Simulation summary

SrPtIn6 (P4/mmm) by r2SCAN -> cell parameter a 4.718 angstrom, cell length c 9.323 angstrom, density ρ 7.774 g/cm3, average nearest-neighbor distance ⟨d_NN⟩ 2.896 angstrom
MoRu (Pm-3m) by mBEEF -> mean atomic volume 14.7 Å3/atom
NbAu₄ (I4/m) by HSE06 -> mean atomic volume 17.3 Å3/atom
CePt₄In (F4̄3m), (001) biaxial strain, ε = -2% by HSE06 -> mean atomic volume 17.9 Å3/atom
Ba₂SrUO₆ (R3̄) by PBEsol -> one-third of the trace of the high-frequency dielectric tensor 4.253, directionally averaged long-wavelength refractive index 2.062, Δn (n_e − n_o) -0.026
Na4Cu2I5Cl (C2/m) by AM05 -> conduction-band effective mass 0.26 m_e
ZrRuCoGa (F4̄3m) by r2SCAN -> formation enthalpy -0.51 eV atom⁻¹
Zr₂TiV₆Mn₃ (Immm), -1% uniaxial deformation along [001] by BLYP -> density of states within about 0.4 eV of the Fermi energy 1.054 states/eV per atom
TiSe₂ (Pbcn) by r2SCAN -> median energy of optical transitions 1.527 eV
NiPtAg₁₂ (P1̄) by PBEsol -> mean atomic volume 16.0 Å3/atom
Ti₂W₂AgCu₅ (P4mm) by PBEsol -> mean atomic volume 13.9 Å3/atom
A-type La₂O₃ by PET-MAD-S 1.6+D3(BJ) (machine-learned potential) -> mean atomic volume 16.1 Å3/atom [measured: La2O3 (Ia-3): volume = 18.62 Å³/atom (diffraction)]
zinc-blende SiGe (F-43m), -3.6% uniaxial strain along [001] by HSE06 -> calculated bandgap 0.54 eV [measured: Si0.5Ge0.5 (alloy, amorphous): optical gap = 1.45 eV (film, hydrogenated a-Si,Ge:H, about 50 at.% Ge, glow discharge, Tauc plot)]
TiNiAl (P6₃/mmc), with the lattice vectors of TiPdAl by PBEsol -> calculated bandgap 0.00 eV
CO₂ (P2₁/c) by PBEsol (remark: without LO-TO splitting) -> highest optical phonon frequency at Γ 1308 cm-1 [measured: CO2 (alpha-CO2 (cubic), Pa-3): highest zone-centre phonon = 2344 cm⁻¹ (film, 65 K, infrared transmission spectroscopy)]
Cu2CdSnSeTe3 (Cm), -3% uniaxial strain along [100] by vdW-DF3-opt1 -> calculated bandgap 0.00 eV